[vdW-DF2] Ca2IrNi (R3m): formation energy = -0.48 eV per atom
[SOGGA] Ba4Zn3CdSn4 (Imm2): calculated electronic band gap = 0.00 eV
[PET-MAD-S 1.6 (machine-learned potential)] orthorhombic GaAlAs₂ (Pmm2): formation energy = -0.53 eV per atom
[r2SCAN+D3(BJ)] orthorhombic Mg₂PN₃ (Cmc2₁): formation energy = -1.19 eV per atom
[PET-OMAD-S (machine-learned potential)] orthorhombic GaAl₅P₃As₃ (Pmm2): V/N = 21.6 Å^3/atom
[DFT (r2SCAN)] monoclinic CoNi₃Pd₂ (P2/m): V/N = 12.2 Å^3/atom
[PET-OMat-S (machine-learned potential)] MnOsAl (P4/nmm), +2% uniaxial strain along [100], other dimensions held (remark: without LO-TO splitting): highest phonon wavenumber at q = 0 (without LO–TO splitting) = 345 cm-1
[r2SCAN+SOC] wolframite-type InTaO₄, +0.5% uniaxial strain along [010]: V/N = 12.1 Å^3/atom; vs measured: unstrained InTaO4 (P2/c): volume = 11.98 Å³/atom (diffraction)
[hybrid DFT (HSE06)] rhombohedral Zn₃HgS₂Se₂ (R3m): calculated direct gap Eg,dir = 1.712 eV
[HISS] chalcopyrite CuInTe₂: calculated electronic band gap = 1.48 eV; vs measured: band gap = 0.95 eV
[r2SCAN-L] monoclinic Cs₂Ti₂O₅ (C2/m): V/N = 17.9 Å^3/atom
[SevenNet-0 (machine-learned potential)] TiV5C3 (R3): minimum optical phonon frequency ω_min at the Γ point (imaginary modes negative) = 171.1 cm-1
[DFT (r2SCAN)] trigonal Mo₂C (P3̄m1), on the lattice of Ta2C: e-ph resistivity at room temperature (I ∥ ab) = 23.61 micro-ohm cm, phonon-limited electrical resistivity ρc at room temperature = 15.86 micro-ohm cm, EPC constant λ = 0.623, conduction-electron mean free path at room temperature = 4.127 nm; vs measured: unstrained Mo2C (Pbcn): electron–phonon coupling constant = 0.51 (polycrystal, by McMillan's formula, inverted McMillan formula); unstrained Mo2C (hexagonal, P63/mmc): resistivity = 41 μΩ cm (single crystal, along c, approximate, annealed at 2200 C for 4 h); unstrained Mo2C (phase not stated): resistivity = 70.9 μΩ cm (printed as conductivity)
[optPBE-vdW] tetragonal RbLiCdTe₂ (I4̄m2): calculated electronic band gap = 1.35 eV
[MACE-MPA-0 (machine-learned potential)] rhombohedral WMoO₆ (R3m), at 6 GPa (remark: without LO-TO splitting): highest phonon wavenumber at q = 0 (without LO–TO splitting) = 1060 cm-1
[mBJ] monoclinic Ag₂CO₃ (P2₁/m), +1.5% biaxial strain in the (010) plane, other dimensions held: calculated direct gap Eg,dir = 2.515 eV
[PBEsol+DMFT] Heusler FeCo₂Ga, -1.5% uniaxial strain along [111]: largest screened d-shell local moment in the paramagnetic phase = 2.593 μB, instantaneous d-shell moment (maximum over sites) = 2.795 μB
[SevenNet-l3i5 (machine-learned potential)] cubic HfPdCuIn (F4̄3m): V/N = 17.2 Å^3/atom
[DFT (r2SCAN)] orthorhombic HfZrCo₂Zn (Imm2), +0.75% uniaxial strain along [010] (remark: without LO-TO splitting): highest phonon wavenumber at q = 0 (without LO–TO splitting) = 253 cm-1
[hybrid DFT (HSE06)] orthorhombic InAl₄P₅ (Imm2), +2.25% shear strain between [100] and [001]: calculated direct gap Eg,dir = 2.102 eV
[DFT (PBEsol)] monoclinic CaTl₂Cl₄ (C2/m) (remark: without LO-TO splitting): highest phonon wavenumber at q = 0 (without LO–TO splitting) = 236 cm-1
[DFT (PBEsol)] AgBC4P4 (P-43m): V/N = 26.7 Å^3/atom
[DFT (LDA)] rhombohedral HfMn₃CuZn (R3m): electronic density of states near the Fermi level (within about 0.2 eV) = 0.955 states/eV per atom
[DFT (r2SCAN)] half-Heusler CuMgBi: minimum optical phonon frequency ω_min at the Γ point (imaginary modes negative) = 143.1 cm-1